First-principles data

* rhombohedral Bi$_{2}$Mn$_{3}$Zr$_{3}$ (R32, rhombohedral): SevenNet-0 (machine-learned potential) volume 19.7 Å³/atom
* orthorhombic Sn$_{2}$PbCaO$_{6}$ (Amm2, orthorhombic), pressurized to 8 GPa: SevenNet-l3i5 (machine-learned potential) volume 12.9 Å³/atom
* tetragonal SiO$_{2}$ (I$\bar{4}$, tetragonal): PBEsol+D3(BJ) volume 15.5 Å³/atom; vs observed: SiO2 (P3221): volume = 12.55 Å³/atom (diffraction)
* orthorhombic TiSi (Cmmm, orthorhombic), uniaxial strain ε = +2% along [010]: r2SCAN volume 14.5 Å³/atom